First-principles data

smirnite (Bi2O2(TeO3))
functional: HSEsol
calculated band gap: 3.22 eV
experimental value: band gap = 3.21 eV

A15 V3Ge [Pm-3n]
functional: r²SCAN+rVV10
calculated band gap: 0.00 eV
experimental value: band gap = 0 eV (a metal, no gap)

Cs2Pd3Se4 [Fmmm, No. 69]
functional: HSE06
calculated band gap: 1.83 eV

BaSr2I6 [C2/c, No. 15]
functional: HSE06
calculated band gap: 4.98 eV

Ge3As2Te6 [R-3m]
functional: HSE06
calculated band gap: 0.46 eV

SnHPO3 [Cc, No. 9]
functional: HSE06
calculated band gap: 4.61 eV

CuZr7O16 [P1]
functional: HSE06
calculated band gap: 2.09 eV

Ag4NiIr3(SO4)8 [P-1]
functional: r²SCANh
calculated band gap: 0.40 eV

K2CuP [Cmcm, No. 63]
functional: HSE06
calculated band gap: 1.89 eV

BaAg2SnTe4 [I222, No. 23]
functional: HSE06
calculated band gap: 0.23 eV

BeGeAs2 [I-42d, No. 122]
functional: G0W0 with spin-orbit coupling
calculated band gap: 1.43 eV

Ba24HfSn7O40 [I-4m2, No. 119]
functional: HSE06
calculated band gap: 3.04 eV